Ti2SSe3, sheet, on the lattice of Sn2SSe3 by HSE06 hybrid DFT => electron affinity χ 4.97 eV
intermetallic Fe₃Li [Pm3̄m, cubic] by PET-OMat-S (machine-learned potential) (remark: without LO-TO splitting) => top zone-centre optical mode 491 cm⁻¹
PbSi₂N₄ [P2₁/m, monoclinic] by PET-OMAD-S (machine-learned potential) => heat of formation -0.36 eV atom⁻¹
Sc2FeAlO6 [C2/m] by MACE-MPA-0 (machine-learned potential) (remark: without LO-TO splitting) => top zone-centre optical mode 815 cm⁻¹
NbW3O8 [Cm] by GGA-PBE (remark: doubtful: it includes the strain energy of another functional's geometry) => heat of formation -1.93 eV atom⁻¹
ZrCuHg2 [F-43m], +1% biaxial strain in the (001) plane by r2SCAN meta-GGA => D(E) averaged from about 0.2 eV below to about 0.2 eV above E_F 0.394 states/eV per atom, mean magnitude of the group velocity on the Fermi surface 5.958 10⁵ m/s, strain energy per atom 0.225 meV atom⁻¹, half-trace of the in-plane stress tensor (compression negative) 0.358 GPa
Ir2NiSi6 [I4/mmm] by PET-OMat-S (machine-learned potential) => bulk elastic modulus 167 GPa
ordered Hf₀.₅Zr₀.₅Se₂ [Pmmn, orthorhombic] by GGA-PBE => heat of formation -1.05 eV atom⁻¹
Al₄PAs₂Sb [P3m1, trigonal] by r2SCAN meta-GGA => mean atomic volume 23.8 Å3/atom
tantalum iron phosphide (TaFeP) [Pnma, orthorhombic] by GGA-PBE => maximum local spin moment 0.000 Bohr magnetons
intermetallic TaIrCo₂ [P4/mmm, tetragonal] by GGA-PBEsol => mass density 16.07 g/cm3, mean nearest-neighbour (NN) spacing 2.611 angstrom, length of lattice vector a 3.722 angstrom, c-axis length 3.663 angstrom, mean Ir-site bond distance (CN = 12) 2.618 angstrom
GeHf2O6 [C222], +1% biaxial strain in the (100) plane by GGA-PBE => d_max from Ge to its first coordination shell 1.772 angstrom, lattice strain perpendicular to the (100) planes -1.383 %
lanthanum rhodium germanide (LaRhGe₃) [I4mm, tetragonal], ε_biax = -1.5% in the (110) plane by r2SCAN meta-GGA => length of lattice vector a 4.434 angstrom, c-axis length 9.927 angstrom, mass density 7.828 g/cm3, mean nearest-neighbour (NN) spacing 2.572 angstrom, shortest La–neighbor distance in the first coordination shell 3.198 angstrom, d_max from La to its first coordination shell 3.545 angstrom [observed: unstrained LaRhGe3 (I4mm): a = 4.42, c = 10.046 Å (300 K, neutron powder diffraction)]
In₂Ga₂Se₃Te [P3m1, trigonal], ε_biax = +0.5% in the (0001) plane by PBE+D3(BJ) => lattice strain perpendicular to the (0001) planes -0.287 %
CuAu-ordered Ga2PAs [P-4m2], +0.5% biaxial strain in the (001) plane by GGA-PBE => mean atomic volume 22.4 Å3/atom
intermetallic MnNi₂Al [Fm3̄m, cubic], +1.5% strain applied along the [001] axis by GGA-PBEsol => mass density 7.097 g/cm3, mean nearest-neighbour (NN) spacing 2.474 angstrom, shortest Al–neighbor distance in the first coordination shell 2.474 angstrom, d_max from Al to its first coordination shell 2.474 angstrom, average strain perpendicular to the loading direction -0.685 %